DFT results

Ag₄Br₃I (I4̄2m) by DFT (LDA) => calculated band gap 0.84 eV; vs measured: AgBr0.75I0.25 (alloy, Fm-3m): band gap = 2.45 eV (4.2 K, analysis of the indirect optical absorption edge)
Rb2AsF5 (I4mm) by DFT-HSE06 => softest optical mode frequency at q = 0 (negative if unstable) 54.02 cm-1
Zr₄AlGa (I422) by DFT-PBEsol => density of states within about 0.2 eV of the Fermi energy 1.052 states/eV per atom, G_Hill 48.61 GPa, E_Hill 127.1 GPa, single-crystal elastic constant C11 150.0 GPa, single-crystal elastic constant C12 88.45 GPa, single-crystal elastic constant C13 91.93 GPa
ScHfN₂ (P6₃/mmc) by DFT-PBEsol => mean atomic volume 11.3 Å3/atom